Simulation summary

| Compound | Symmetry | System | measured | Method | Remark | Result |
|---|---|---|---|---|---|---|
| YTiPdCu intermetallic | F-43m, no. 216 | - | - | DFT-r2SCAN | - | density of states within about 0.2 eV of the Fermi level 0.971 states/eV per atom; mean Fermi velocity 3.321 10⁵ m/s; spin polarisation near the Fermi level 39.11 %; largest spin moment on one atom 1.296 μB; Drude plasma energy (mean over directions) 4.856 eV; resistivity times mean free path, ρλ (mean over directions) 10.86 10⁻¹⁶ Ω m² |
| tantalum titanium nitride TaTiN<sub>2</sub> | Pmma, no. 51 | - | - | HSE12+SOC | - | calculated band gap 0.00 eV |
| strontium thorium fluoride SrThF<sub>6</sub> | Fm-3m, no. 225 | - | - | HISS | - | lowest optical phonon at the zone centre (negative if imaginary) 35.50 cm⁻¹ |
| M'-type yttrium tantalate | - | (100) plane strained biaxially by +2% | YTaO4 (M' monoclinic, P2/c): density 7.55 g/cm³ (lightly doped phosphor); YTaO4 (P2/c): a = 5.108 Å (powder XRD, on the paper's own axes) | DFT-r2SCAN | - | lattice constant a 5.049 Å; lattice constant b 5.569 Å; lattice constant c 5.411 Å; density 7.336 g/cm³; mean distance to the nearest neighbour 1.980 Å; shortest distance from Y to its first shell of neighbours 2.290 Å |
| zinc tin selenide ZnSnSe | P3m1, no. 156 | - | - | DFT (LDA) | - | lowest optical phonon at the zone centre (negative if imaginary) 57.82 cm⁻¹ |
| LaZr<sub>3</sub> intermetallic | Pmm2, no. 25 | - | - | DFT-PBEsol | - | density of states within about 0.2 eV of the Fermi level 1.276 states/eV per atom; mean Fermi velocity 2.849 10⁵ m/s; shear modulus (Hill average) 24.10 GPa; Young's modulus (Hill average) 63.99 GPa; Drude plasma energy (mean over directions) 3.929 eV; resistivity times mean free path, ρλ (mean over directions) 11.83 10⁻¹⁶ Ω m² |
| Ag4Cu4BiSb3 | P-43m | - | - | HISS | - | calculated band gap 0.00 eV |
| Al<sub>3</sub>P<sub>2</sub>As | I-4m2, no. 119 | (110) plane strained biaxially by +0.5% | - | PET-OMat-S (machine-learned potential) | - | volume 21.8 Å³ per atom |
| cubic tin telluride | - | - | volume 31.45 Å³/atom (diffraction) | MS1 | - | volume 31.7 Å³ per atom |
| ordered In<sub>0.2</sub>Ga<sub>0.4</sub>Al<sub>0.4</sub>N | I-4m2, no. 119 | - | - | DFT-PBEsol | - | bulk modulus 181 GPa |
| V<sub>3</sub>W<sub>5</sub> intermetallic | P4/mmm, no. 123 | - | - | DFT-r2SCAN | - | density 15.03 g/cm³; mean distance to the nearest neighbour 2.671 Å; lattice constant a 3.096 Å; lattice constant c 12.35 Å; mean distance from the V site to its 8 nearest neighbours 2.671 Å |
| IrPd<sub>3</sub>GeSi<sub>3</sub> | R3, no. 146 | - | - | DFT-PBEsol | without LO-TO splitting | highest zone-center phonon frequency 285 cm⁻¹ |
| Pt3Mg | Pm-3m | - | - | vdW-DF2 | doubtful | density of states within about 0.2 eV of the Fermi level 1.064 states/eV per atom; mean Fermi velocity 3.738 10⁵ m/s |
| Y5Sc3O4 | C2 | - | - | DFT-HSE06 | - | calculated band gap 0.00 eV |
| ordered Mg<sub>0.75</sub>Zn<sub>0.25</sub>Se | Amm2, no. 38 | - | - | DFT (LDA) | - | formation energy -0.99 eV per atom |
| Ga<sub>3</sub>BNP<sub>3</sub> | Cm, no. 8 | - | - | DFT-r2SCAN | without LO-TO splitting | highest zone-center phonon frequency 751 cm⁻¹ |
| WNi<sub>3</sub> intermetallic | Pm-3n, no. 223 | - | - | PET-OMAD-S (machine-learned potential) | - | elastic constant C11 483.1 GPa; elastic constant C12 141.0 GPa; elastic constant C44 -9.77 GPa |
| magnesium zinc selenide MgZn<sub>5</sub>Se<sub>6</sub> | P3m1, no. 156 | - | - | r²SCAN+D3(BJ) | doubtful: it includes the strain energy of another functional's geometry | formation energy -0.92 eV per atom |
| Zr3In3Al2 | P-62m | - | - | r²SCAN+SOC | - | volume 21.0 Å³ per atom |
| indium phosphide | P4<sub>2</sub>/mnm, no. 136 | - | InP (F-43m): volume 25.41 Å³/atom (diffraction) | DFT-r2SCAN | - | volume 27.1 Å³ per atom |
| V4Fe3Co3Al2 | I4/mmm | - | - | AM05 | doubtful: it includes the strain energy of another functional's geometry | energy of mixing from V2Fe3Al and V2Co3Al in the P4/mmm structure 2.582 meV/atom |
| lead cadmium selenide PbCd<sub>3</sub>Se<sub>4</sub> | Cm, no. 8 | - | - | DFT-PBEsol | - | mean electron effective mass 0.28 electron masses |
| Na<sub>4</sub>Ni<sub>3</sub>Pd<sub>3</sub> intermetallic | Cm, no. 8 | - | - | DFT (LDA) | - | net magnetic moment 0.13 μB per atom |
| RuCu<sub>3</sub>Ni<sub>2</sub> intermetallic | P3m1, no. 156 | - | - | rMS-RPBEl | - | density of states within about 0.2 eV of the Fermi level 0.911 states/eV per atom; spin polarisation near the Fermi level -31.90 %; largest spin moment on one atom 0.715 μB |
| NbPt2Ag | P4/mmm | - | - | DFT (LDA) | - | density of states within about 0.2 eV of the Fermi level 0.732 states/eV per atom; mean Fermi velocity 3.675 10⁵ m/s |
| ordered TaMo<sub>0.5</sub>W<sub>0.5</sub>C | P3m1, no. 156 | - | - | MACE-MPA-0 (machine-learned potential) | - | elastic constant C44 75.06 GPa; Poisson's ratio (Hill average) 0.327; longitudinal speed of sound in a polycrystal 5.417 km/s; transverse speed of sound in a polycrystal 2.749 km/s; elastic Debye temperature 387.9 K |
| tantalum silicide Ta<sub>3</sub>Si | I4/mmm, no. 139 | using the Zr<sub>3</sub>Si cell parameters | - | DFT-PBEsol | - | resistivity times mean free path, ρλ (in the basal plane) 9.663 10⁻¹⁶ Ω m²; resistivity times mean free path, ρλ (along c) 10.85 10⁻¹⁶ Ω m² |
| hafnium gallium oxide Hf<sub>2</sub>GaO | Cm, no. 8 | - | - | HISS | - | density of states within about 0.4 eV of the Fermi level 0.394 states/eV per atom |
| AlGa<sub>2</sub>NAs<sub>2</sub> | I-4m2, no. 119 | - | - | DFT-r2SCAN | - | formation energy -0.31 eV per atom |
| ordered ZnS<sub>0.5</sub>Se<sub>0.5</sub> | R3m, no. 160 | - | - | DFT-PBEsol | - | volume 20.8 Å³ per atom |
| silver lithium rhodium hydride Ag<sub>2</sub>LiRhH<sub>6</sub> | P-3m1, no. 164 | - | - | optB88-vdW | - | bulk modulus 36 GPa |
| MgZr<sub>3</sub> intermetallic | I4/mmm, no. 139 | - | - | BEEF-vdW | doubtful: the average over energy may be far from the value at the Fermi level itself, and can even change the other way | density of states within about 0.2 eV of the Fermi level 0.839 states/eV per atom |